Simulation summary

Q: What does LDA give for W3Mo3Co7 (R3m) (remark: doubtful)?
A: The largest spin moment on one atom is 0.469 μB.

Task: estimate the PBEsol result for trigonal VSnS₄ (P3m1, no. 156).
Answer: largest spin moment on one atom 1.044 μB

Q: What does PBE+U give for orthorhombic Mn₃B₂TiO₈ (Pmc2₁, no. 26)?
A: The largest spin moment on one atom is 4.630 μB.

Q: What does RPBE+D3 give for hexagonal CeZn₅ (P6/mmm, no. 191) (+2.4% biaxial strain in the (11-20) plane, other dimensions held)?
A: The largest spin moment on one atom is 0.759 μB.

Task: estimate the HSEsol result for hexagonal VNbS₄ (P6̄m2, no. 187) (-2.4% biaxial strain in the (0001) plane).
Answer: largest spin moment on one atom 1.056 μB

Task: estimate the WC result for cubic LaFeO₃ (Pm3̄m, no. 221) (at 6 GPa) (remark: doubtful).
Answer: largest spin moment on one atom 2.353 μB
Measurements on LaFeO3 (Pnma) at ambient pressure find an ordered moment of 3.77 μB (powder, for Fe, time-of-flight neutron diffraction).

Task: estimate the RPBE result for rhombohedral ScBi₂FeO₆ (R3, no. 146) (+2.4% uniaxial strain along [0001]).
Answer: largest spin moment on one atom 3.942 μB

Q: What does PBEsol give for Sr2FeO3F (P4/nmm) (+1% biaxial strain in the (001) plane)?
A: The largest spin moment on one atom is 3.318 μB.

Q: What does PBE give for MgNi6P4 (P-6m2)?
A: The largest spin moment on one atom is 0.000 μB.

Task: estimate the PBE result for TiVO3 (R3c) (-1.6% biaxial strain in the (11-20) plane).
Answer: largest spin moment on one atom 1.489 μB and mean in-plane stress, positive in tension -2.467 GPa

Task: estimate the PBE result for Co2Cu2Si (Ccc2).
Answer: largest spin moment on one atom 1.110 μB

Q: What does HSE06 give for Sr2RuNbO6 (I4/m)?
A: The largest spin moment on one atom is 0.839 μB.

Q: What does HSE03 give for LiCoNbO4 (P4322)?
A: The largest spin moment on one atom is 2.590 μB.

Task: estimate the r2SCAN result for orthorhombic CrSBr (Pmmn, no. 59).
Answer: largest spin moment on one atom 2.816 μB
When it is measured, the ordered moment is 3.09 μB (orthorhombic FeOCl-type, for Cr, 1.8 K, neutron powder diffraction).

Task: estimate the PBE+U result for Gd2Ir5B4 (Pbam).
Answer: largest spin moment on one atom 6.880 μB

Task: estimate the PBE+D3(BJ) result for hexagonal Ti₃ReS₈ (P6̄m2, no. 187).
Answer: largest spin moment on one atom 0.140 μB

Task: estimate the PBEsol result for monoclinic LiCrS₂ (C2/m, no. 12) (-1.6% biaxial strain in the (001) plane).
Answer: largest spin moment on one atom 2.619 μB, energy relative to the unstrained cell 4.121 meV/atom and mean in-plane stress, positive in tension -2.690 GPa
In the lab, unstrained LiCrS2 (P-3m1) shows an ordered moment of 2.26 μB (powder, for Cr, neutron diffraction).

Q: What does BLYP give for Bi2FeAlO6 (R3)?
A: The largest spin moment on one atom is 3.719 μB.

Task: estimate the LDA result for monoclinic MnSbSe₂I (C2/m, no. 12) (spins ferromagnetic).
Answer: largest spin moment on one atom 4.424 μB

Task: estimate the PBEsol result for YbMn2SbBi (P3m1) (+1.6% uniaxial strain along [0001]) (remark: 4f moments left out).
Answer: largest spin moment on one atom 3.721 μB, energy relative to the unstrained cell 0.928 meV/atom and uniaxial stress, positive in tension 0.758 GPa
Experiment gives unstrained YbMn2SbBi (alloy, P-3m1) an ordered moment of 3.5 μB (for Mn, 2 K, neutron diffraction).

Q: What does r2SCAN give for VGaO2F2 (C2/c)?
A: The largest spin moment on one atom is 1.870 μB.

Task: estimate the PBE0 result for CaFeOS (Cmc21) (at 8 GPa).
Answer: largest spin moment on one atom 3.354 μB

Task: estimate the PBE+U result for monoclinic Cs₂Cr₂Sb₂O₇ (C2/m, no. 12).
Answer: largest spin moment on one atom 2.810 μB

Task: estimate the PBE+U result for orthorhombic LiEuBi (Pnma, no. 62).
Answer: largest spin moment on one atom 6.750 μB